{"compound": "bismuth sulfobromide (BiSBr)", "space_group": "P21/m", "system": "-0.8% isotropic strain within the (100) plane", "method": "evGW@r2SCAN", "theoretical E_gap [eV]": 2.6, "expt.": "unstrained BiSBr (SbSI type, Pnma): band gap 1.88 eV"}
{"compound": "Sn2PbSi5 (tin lead silicide)", "space_group": "P-42m", "system": "uniaxial [001] strain of -0.75%", "method": "hybrid DFT (HSE06)", "theoretical E_gap [eV]": 0.5}
{"compound": "InWN3 (indium tungsten nitride)", "space_group": "R3c", "method": "hybrid DFT (HSE06)", "theoretical E_gap [eV]": 2.5}
{"compound": "ZrIn2Ga", "space_group": "I4/mmm", "method": "hybrid DFT (HSE06)", "theoretical E_gap [eV]": 0.0}
{"compound": "KRbTl2O2 (potassium rubidium thallium oxide)", "space_group": "Cm", "system": "-0.8% isotropic strain within the (010) plane", "method": "BLYP", "theoretical E_gap [eV]": 1.3}
{"compound": "B1 niobium monocarbide", "system": "shear strain of +1.8% between the [110] and [001] directions", "method": "hybrid DFT (HSE06)", "theoretical E_gap [eV]": 0.0, "expt.": "unstrained NbC (Fm-3m): band gap 0 eV (a metal, no gap)"}
{"compound": "Zn5AuCu2", "space_group": "I4/mmm", "method": "hybrid DFT (HSE06)", "theoretical E_gap [eV]": 0.0}
{"compound": "iron disilicide (FeSi2)", "space_group": "P4/mmm", "system": "uniaxial [001] strain of -2%", "method": "DFT (r2SCAN)", "theoretical E_gap [eV]": 0.0, "expt.": "unstrained FeSi2 (β, Cmce): band gap 0.85 eV (direct)"}
{"compound": "RbKAuAs (rubidium potassium gold arsenide)", "space_group": "Ama2", "system": "at a pressure of 3 GPa", "method": "DFT (r2SCAN)", "theoretical E_gap [eV]": 1.2}
{"compound": "A15 Nb3Sn", "space_group": "Pm-3n", "system": "+2% uniaxial strain along [111], other dimensions held", "method": "rSCAN", "theoretical E_gap [eV]": 0.0, "expt.": "unstrained Nb3Sn (A15, Pm-3n): band gap 0 eV (a metal, no gap)"}
{"compound": "TiWS2Te2", "space_group": "P-6m2", "system": "+1% uniaxial strain along [11-20]", "method": "DFT (LDA)", "theoretical E_gap [eV]": 0.0}
{"compound": "Cd2YBiO6 (cadmium yttrium bismuth oxide)", "space_group": "R3", "method": "vdW-DF3-opt2", "theoretical E_gap [eV]": 1.1}
{"compound": "FeRu3Ga12 intermetallic", "space_group": "Amm2", "system": "+2.4% isotropic strain within the (001) plane", "method": "LAK", "theoretical E_gap [eV]": 0.8}
{"compound": "Na2MgCdAs2 (sodium magnesium cadmium arsenide)", "space_group": "P-4m2", "method": "hybrid DFT (HSE06)", "theoretical E_gap [eV]": 1.1}
{"compound": "CuAl", "space_group": "P42/mmc", "method": "DFT-PBEsol", "theoretical E_gap [eV]": 0.0, "expt.": "CuAl (C2/m): band gap 0 eV (metallic, no gap)"}
{"compound": "NiPtAl2 intermetallic", "space_group": "I-4m2", "method": "HSEsol", "theoretical E_gap [eV]": 0.0}
{"compound": "Sc3CoIn2", "space_group": "P4/mmm", "system": "+2.4% biaxial strain in the (110) plane", "method": "hybrid DFT (HSE06)", "theoretical E_gap [eV]": 0.0}
{"compound": "Al2CTe", "space_group": "P-4m2", "method": "vdW-DF2", "theoretical E_gap [eV]": 0.0}
{"compound": "HfTi2SiC4", "space_group": "P3m1", "system": "+1.6% (0001) biaxial strain, out-of-plane dimension fixed", "method": "DD-RSH-CAM", "theoretical E_gap [eV]": 1.4}
{"compound": "Ca2TiPtO6", "space_group": "I4/m", "method": "DFT (LDA)", "theoretical E_gap [eV]": 1.0}
{"compound": "Mn4HgSTe4", "space_group": "R3m", "method": "HSE12", "remark": "not the ground state", "theoretical E_gap [eV]": 1.2}
{"compound": "Fe4Al3 intermetallic", "space_group": "I4/mmm", "system": "uniaxial [001] strain of +1.5%", "method": "hybrid DFT (HSE06)", "theoretical E_gap [eV]": 0.0}
{"compound": "boron nitride (BN)", "space_group": "F-43m", "system": "shear strain of +2.25% between the [110] and [001] directions", "method": "hybrid DFT (HSE06)", "theoretical E_gap [eV]": 5.9, "expt.": "unstrained BN (zincblende, F-43m): band gap 6.4 eV (300 K, indirect)"}
{"compound": "ScIr2Ga2 intermetallic", "space_group": "I4/mmm", "method": "hybrid DFT (HSE06)", "theoretical E_gap [eV]": 0.0}